First-principles data

At the r²SCAN level, anticotunnite lithium oxide shows a longest O bond length in the first coordination shell of 2.074 Å.
According to DFT-LDA, hexagonal bismuth selenobromide (BiSeBr) (space group P63mc) (remark: without LO-TO splitting) has a highest phonon wavenumber at q = 0 (without LO–TO splitting) of 195 cm^-1. In experiments on BiSeBr (Pnma), the highest zone-centre phonon is 180 cm⁻¹ (film, Raman).
At the vdW-DF-C09 level, rhombohedral ordered PbGe0.5Sn0.5 (space group R-3m) shows an enthalpy of formation of 0.26 eV atom⁻¹.
At the PBEsol+DMFT level, orthorhombic GeNiPtSi (space group Pmm2) (at p = 7.5 GPa) shows a maximum dynamically screened moment of a d shell in the paramagnetic state of 0.030 Bohr magnetons, a maximum short-time (τ = 0) d-shell moment of 0.971 Bohr magnetons and a m*/m_band of 1.066.
According to MACE-MPA-0 (machine-learned potential), tetragonal AuGe2LaPd (space group I-4m2) (remark: without LO-TO splitting) has a highest phonon wavenumber at q = 0 (without LO–TO splitting) of 209 cm^-1.
At the PET-OMAD-S+D3(BJ) (machine-learned potential) level, InGaTeS2 (space group Cmc21) shows an average volume per atom of 23.6 Å^3/atom.
According to AM05, orthorhombic AuCsSe2Zn (space group Cmme) has an average volume per atom of 29.1 Å^3/atom.
At the r²SCAN level, rhombohedral LaFeO3 (space group R-3c) (+1.2% biaxial strain in the (0001) plane) shows an a of 5.679 Å, a unit cell dimension c of 13.33 Å, a density ρ of 6.497 g cm⁻³, an average distance from each atom to its closest neighbor of 2.103 Å, a shortest Fe nearest-neighbour distance of 2.026 Å and a longest Fe bond length in the first coordination shell of 2.026 Å. In experiments on unstrained LaFeO3 (perovskite, Pnma), the density is 6.631 g/cm³ (from unit-cell volume).
According to r²SCAN, trigonal Cd2MgO3 (space group P-3m1) (biaxial ε_∥ = +0.75%, (0001) plane) has a lowest zone-center optical phonon frequency (negative if imaginary) of 97.59 cm^-1, a lattice thermal conductivity at 300 K, averaged over x, y and z of 5.835 W m⁻¹ K⁻¹, a κ_ph(300 K) perpendicular to the c axis of 5.867 W m⁻¹ K⁻¹, a c-axis lattice thermal conductivity at 300 K of 5.771 W m⁻¹ K⁻¹ and an average lattice thermal conductivity of the isotopically pure crystal at 300 K of 5.925 W m⁻¹ K⁻¹.
At the HSE level, orthorhombic AgCd5Pd2 (space group Cmmm) shows a lowest zone-center optical phonon frequency (negative if imaginary) of 24.97 cm^-1.
At the r²SCAN level, rhombohedral AuGa2La (space group R-3m) (biaxial ε_∥ = -3%, (0001) plane) shows an average volume per atom of 21.6 Å^3/atom.
According to PET-OMat-S (machine-learned potential), orthorhombic P2Sc3Se (space group Immm) (remark: without LO-TO splitting) has a highest phonon wavenumber at q = 0 (without LO–TO splitting) of 325 cm^-1.